Calculated properties

Task: estimate the rVV10 result for ordered Sn0.25Ge0.75Se (P3m1).
Answer: density ρ 4.810 g/cm^3, avg. NN distance rNN 2.647 Å, lattice parameter along the a axis 7.725 Å, c 4.358 Å and mean bond length between the Se site and its 3 nearest neighbours 2.675 Å

Q: What does WC give for RhNiCu2 (Fm-3m) (on the lattice of RhNiZn2)?
A: The magnetization M is 0.30 μB per atom.

Q: What does MACE-MPA-0 (machine-learned potential) give for TaIr2Ga (I4/mmm) (remark: without LO-TO splitting)?
A: The maximum zone-center phonon frequency (no LO-TO splitting) is 194 cm⁻¹.

Task: estimate the GGA-PBEsol result for Zr2PtPdSi2 (P-6m2) (remark: without LO-TO splitting).
Answer: maximum zone-center phonon frequency (no LO-TO splitting) 362 cm⁻¹

Q: What does HSE give for Ga2AlN3 (P3m1) (+1% uniaxial strain along [0001])?
A: The calculated direct band gap is 3.547 eV.
As measured, Ga2AlN3 (alloy, P63mc) has a band gap of 4.09 eV (film, photoluminescence peak).

Q: What does r²SCAN give for VPd3Au2 (Cmmm) (on the lattice of TiPd3Au2)?
A: The DOS within ~0.2 eV of EF is 0.585 states/eV per atom, the spin polarization ratio near the Fermi energy is 38.25 % and the max. atomic spin moment ms is 1.984 μB.

Task: estimate the HSE result for KZnHgGaSe4 (I-4).
Answer: calculated Eg 1.14 eV

Task: estimate the GGA-PBEsol result for HfCu4Al (F-43m).
Answer: Drude ħω_p (rms average over x, y and z) 3.844 eV, ρ0λ averaged over transport directions 14.14 10⁻¹⁶ Ω m², Poisson's ratio from the Hill-averaged bulk and shear moduli 0.338, longitudinal acoustic velocity (polycrystalline average) 4.943 km/s, polycrystalline shear wave velocity 2.444 km/s and θD from elastic constants 343.7 K

Task: estimate the r²SCAN result for In2SSe2 (Cc).
Answer: hole effective mass (harmonic mean over directions) 0.603 m₀

Q: What does GGA-PBEsol give for Hf2RhAu (P4/mmm)?
A: The incompressibility is 167 GPa.

Task: estimate the PET-OMAD-S (machine-learned potential) result for HfRuRhAl (F-43m).
Answer: average volume per atom 14.9 A^3/atom

Task: estimate the BLYP result for delafossite silver indium oxide (-3% uniaxial strain along [11-20]).
Answer: lowest optical phonon frequency at Γ (imaginary shown as negative) 80.81 cm⁻¹

Task: estimate the HSE06+D3(BJ) result for 3R-tantalum(IV) sulfide (R3m) (-2% uniaxial strain along [0001]) (remark: without LO-TO splitting).
Answer: maximum zone-center phonon frequency (no LO-TO splitting) 427 cm⁻¹
Experiment gives unstrained TaS2 (2H, P63/mmc) a highest zone-centre phonon of 400 cm⁻¹ (Raman spectroscopy).

Task: estimate the GGA-PBEsol result for rock-salt cadmium(II) oxide (-2.4% uniaxial strain along [001]).
Answer: lowest optical phonon frequency at Γ (imaginary shown as negative) 225.8 cm⁻¹

Task: estimate the GGA-PBEsol result for V2Au (P-1).
Answer: average volume per atom 14.3 A^3/atom

Task: estimate the GGA-PBEsol result for ordered Sc0.625Al0.375N (R-3m).
Answer: static dielectric constant κ 35.9

Q: What does r²SCAN give for PbHg2ZnTe2S2 (Pmm2)?
A: The mean nearest-neighbour (NN) distance of sulfur for a coordination number of 4 is 2.651 Å.

Task: estimate the r²SCAN result for CsRbCaBrI3 (Imm2).
Answer: density ρ 3.619 g/cm^3, avg. NN distance rNN 3.211 Å, lattice parameter along the a axis 5.662 Å, b 6.098 Å, c 19.11 Å and mean bond length between the Br site and its 2 nearest neighbours 2.831 Å

Task: estimate the r²SCAN result for Sr2In2O5 (C2/m).
Answer: calculated direct band gap 2.506 eV

Task: estimate the rSCAN result for W2IrAg (Pmmm) (remark: doubtful: it includes the strain energy of another functional's geometry).
Answer: enthalpy of formation 0.28 eV per atom

Q: What does vdW-DF2 give for Pt8Cu2ZnHg (I4/mmm)?
A: The average volume per atom is 17.0 A^3/atom.

Task: estimate the GGA-PBEsol result for Ce3CrN (Pm-3m).
Answer: magnetization M 0.41 μB per atom

Q: What does TM give for ordered In2.5Ga0.5S4 (I-4)?
A: The DOS within ~0.4 eV of EF is 0.241 states/eV per atom.

Task: estimate the SOGGA result for NiCu8 (I4/mmm).
Answer: enthalpy of formation 0.00 eV per atom